Calculated properties

Cu2AlSb (space group Pmn21); PBE; N(E) within ~0.2 eV of E$_F$ 0.321 states/eV per atom
Cu$_2$InGaO$_4$ (space group #187), ε_[0001] = +0.75%, uniaxial; SevenNet-l3i5+D3(BJ) (machine-learned potential); volume 12 Å³/atom
CoPd (space group R-3m); PBE; N(E) within ~0.2 eV of E$_F$ 1.162 states/eV per atom; mean carrier speed at the Fermi energy 3.389 10⁵ m/s; spin polarisation near the Fermi level -75.73 %; maximum local spin moment 1.919 μ_B; direction-averaged ω$_p$ 6.440 eV; ab-plane unscreened plasma frequency 6.655 eV; vs lab value: CoPd (phase not stated): ordered moment 1.97 μB (for Co, neutron diffraction)
titanium(IV) sulfide (TiS$_2$), 2D slab; HSEsol; calculated minimum direct energy gap 1.087 eV
AgScSe$_2$ (space group #123); PET-OMat-S (machine-learned potential); volume 22 Å³/atom
Ga$_4$AlBN$_6$ (space group #156); PET-MAD-S 1.6 (machine-learned potential); lowest optical-branch frequency at the BZ center (negative for an imaginary mode) 83.12 cm⁻¹
Cs3ZnCl5 (space group I4/mcm); SevenNet-l3i5 (machine-learned potential); volume 36 Å³/atom; vs lab value: volume 34.39 Å³/atom (292 K, diffraction)
Sn$_2$Ge$_3$Si$_3$ (space group #156); PET-OMAD-S (machine-learned potential); modulus of rigidity (Hill average) 31.97 GPa; Young's modulus (Voigt–Reuss–Hill average) 81.85 GPa; single-crystal elastic constant C11 105.5 GPa; single-crystal elastic constant C12 41.59 GPa; single-crystal elastic constant C13 34.92 GPa; single-crystal elastic constant C33 125.7 GPa
defect chalcopyrite cadmium selenogallate (space group #82); LDA; calculated bandgap 1.3 eV; vs lab value: band gap 2.43 eV (single crystal, photoelectric measurements)
2H β-gallium(II) selenide, biaxially strained by +2% in the (0001) plane; GW (G0W0@PBE); calculated minimum direct energy gap 1.218 eV; vs lab value: unstrained GaSe (P63/mmc): smallest direct gap 1.97 eV (powder, diffuse reflectance)
VCr$_2$AlO$_6$ (space group #146), biaxially strained by -1% in the (0001) plane; PW91 (remark: not the ground state); magnetic moment 0.8 Bohr magnetons per atom
Ga$_4$P$_3$As (space group #8); PBE; volume 22 Å³/atom